Simulation summary

[DFT (r2SCAN)] Mn2SiO4 (dimanganese silicate) [I4/mmm]: volume = 9.6 Å³ per atom; vs experiment: Mn2SiO4 (Pnma): volume = 11.61 Å³/atom (diffraction)
[DFT (r2SCAN)] Sc4ZrN2 [R3m]: largest atomic moment = 0.33 μB, magnetisation = 0.06 T, size of the spin polarisation at Fermi level = 18 %, lead of parallel spins over the best other order = 9 meV per magnetic atom
[DFT (PBEsol)] Fe6GaH [R-3]: density = 8.35 g/cm³, energy above competing phases = 96 meV/atom, states at Fermi level = 0.86 per eV per atom
[r²SCAN+rVV10] Rb6Hg3PbSn2(001) [Cmcm]: surface energy = 0.12 J/m²
[r²SCAN+rVV10] Bi2B6O9 [C2]: shear modulus = 28 GPa, Young's modulus = 68 GPa
[DFT (r2SCAN)] Ti3NbC4 [Cmmm]: magnetic moment = 0.00 μB per atom
[DFT (r2SCAN)] CaY2O4(211) [I-42d]: surface energy = 1.31 J/m²
[DFT (r2SCAN)] Gd2TaO5 [P-1]: calculated least direct gap = 1.02 eV